monoclinic Cu2TiSe3 (space group C2/m, #12) by r2SCAN+rVV10 -> particle elongation (Gibbs–Wulff construction) 1.08, ECS flatness 1.647, Wulff area ratio A_{hkl}/A_total for the dominant form 43 %, Wulff-averaged surface energy 0.48 J/m^2, energy of formation of a 5 nm nanocrystal -0.680 eV/atom, degree of sphericity of the equilibrium crystal habit 0.85
tetragonal Ni6AlTe2 (space group I4mm, #107) by r2SCAN meta-GGA -> enthalpy of formation -0.26 eV/atom
monoclinic Li2TeS3 (space group P21/c, #14) by HSE06 hybrid DFT -> computed electronic band gap 1.61 eV; vs measured: optical gap 1.95 eV (at an unstated temperature, from the optical absorption spectrum)
orthorhombic Ti2PtN (space group Cmcm, #63) by r2SCAN meta-GGA -> atomic volume 12.6 Å3/atom
cubic NiBe (space group Pm-3m, #221) by r2SCAN meta-GGA -> net magnetization 0.00 μB per atom
weberite-type Ba2U2O7 by HSE06 hybrid DFT -> computed smallest valence-to-conduction band separation at the same k-point 3.63 eV
rhombohedral Pt3Ge4 (space group R-3m, #166), carbon interstitial by r2SCAN meta-GGA (remark: with the framework broken) -> binding energy for single-C insertion -2.89 eV
orthorhombic BaPd2Zn3 (space group Cmcm, #63) by r2SCAN meta-GGA -> bulk elastic modulus 76 GPa
AgPS (space group Pbcn) by r2SCAN meta-GGA -> theoretical density 4.54 g/cm^3, E_compound − E_competing phases 22 meV per atom, crystal binding energy relative to isolated atoms 3.24 eV/atom
orthorhombic RuSb (space group Pnma, #62), (111) surface plane by r2SCAN+rVV10 -> surface formation energy 1.80 J/m^2
cubic VCr (space group Pm-3m, #221), (210) surface plane by r2SCAN meta-GGA -> surface formation energy 2.66 J/m^2
monoclinic Ag16Hg8CrSn7Se8S24 (space group Cm, #8) by r2SCAN+rVV10 (remark: the magnetic order is undecided) -> highest magnetic moment on any atom 2.01 μ_B, saturation magnetisation μ_0M_s 0.01 T, ferromagnetic stabilization energy relative to the lowest competing magnetic order -1 meV per magnetic atom
palladosilicide (Pd2Si), (11-21) surface plane by r2SCAN meta-GGA -> r2SCAN E_ad(CO) -1.447 eV
SrCo2Al9 (space group P6/mmm) by r2SCAN meta-GGA -> atomic volume 17.3 Å3/atom
monoclinic TiNb5C5 (space group Cm, #8) by r2SCAN meta-GGA -> net magnetization 0.00 μB per atom
orthorhombic HoNiSi2 (space group Cmcm, #63) by r2SCAN meta-GGA (remark: 4f moments left out) -> net magnetization 0.00 μB per atom
monoclinic Cu2InGaTe2Se2 (space group C2, #5), copper vacancy by a hydrogen-like model (on r2SCAN+rVV10's band mass) (remark: a hydrogen-like estimate) -> E_A − E_VBM of the defect (HSE06) 0.03 eV, min(E_T − E_V, E_C − E_T) for the deepest defect level in HSE06 0.03 eV
hexagonal CeNiAl (space group P-62m, #189) by r2SCAN meta-GGA -> root-mean-square band velocity at E_F 2.08 10⁵ m/s, a-axis plasma frequency 1.50 eV, plasma frequency ω_p along b 1.50 eV, ω_p (E ∥ c) 2.66 eV
wolframite-type MgWO4 (space group P2/c, #13) by r2SCAN meta-GGA -> high-frequency dielectric constant ε_∞ (r2SCAN) 4.10
tetragonal Zr2Rh (space group I4/mmm, #139) by r2SCAN meta-GGA -> enthalpy of formation -0.59 eV/atom
Ruddlesden–Popper Sr3Ti2O7 (space group I4/mmm), (001) surface by r2SCAN+rVV10 -> surface formation energy 0.89 J/m^2
CuNiMnO4 (space group Imma), (110) surface by r2SCAN+U -> surface formation energy 1.20 J/m^2
tetragonal Ca3Al2O6 (space group I4/mmm, #139) by HSE06 hybrid DFT -> HSE06 Fermi surface complexity factor for electrons 1, m_e* (HSE06, lightest direction) 0.52 m₀, largest principal electron effective mass (HSE06) 0.88 m₀, min[E_CB2(k) − E_CB1(k)] for k near the CBM (HSE06) 1.27 eV, assured electron complexity factor (HSE06) 1, assured electron density-of-states effective mass (HSE06) 0.59 m₀
bixbyite-type V2O3 by HSE06 hybrid DFT -> computed electronic band gap 2.22 eV; vs measured: V2O3 (C2/c): band gap 0.6 eV (at an unstated temperature)
ReB2-type MnB2 (space group P63/mmc, #194) by r2SCAN meta-GGA -> highest magnetic moment on any atom 0.60 μ_B, saturation magnetisation μ_0M_s 0.00 T, magnitude of the spin polarization at the Fermi level 0.00 %, ferromagnetic stabilization energy relative to the lowest competing magnetic order -11 meV per magnetic atom; vs measured: MnB2 (AlB2 type, P6/mmm): saturation moment per atom 0.0833 μB (bulk magnetic measurements); MnB2 (P6/mmm): ordered moment 2.6 μB (powder, for Mn, neutron diffraction)
triclinic FeV16Si7O56 (space group P-1, #2) by r2SCAN meta-GGA -> enthalpy of formation -2.52 eV/atom
rhombohedral Ti2Co11 (space group R-3m, #166) by r2SCAN meta-GGA -> modulus of rigidity (G) 69 GPa, Young's modulus E 184 GPa
Zn(NO3)2·2H2O (space group P21/c) by QSGW with the vertex -> QP energy gap at the vertex-corrected QSGW level 8.44 eV, smallest direct gap in vertex-corrected quasiparticle self-consistent GW 8.51 eV
rhombohedral BaAl2O(BO3)2 (space group R32, #155) by r2SCAN+rVV10 -> enthalpy of formation -3.08 eV/atom
tetragonal Al2CS (space group P-4m2, #115) by r2SCAN+rVV10 -> theoretical density 2.69 g/cm^3, crystal binding energy relative to isolated atoms 5.25 eV/atom
LiCoGe (space group P4/nmm) by r2SCAN meta-GGA -> atomic volume 14.6 Å3/atom
monoclinic Cs2TeO2F4 (space group C2/m, #12) by G₀W₀@r2SCAN -> computed G₀W₀ gap 6.93 eV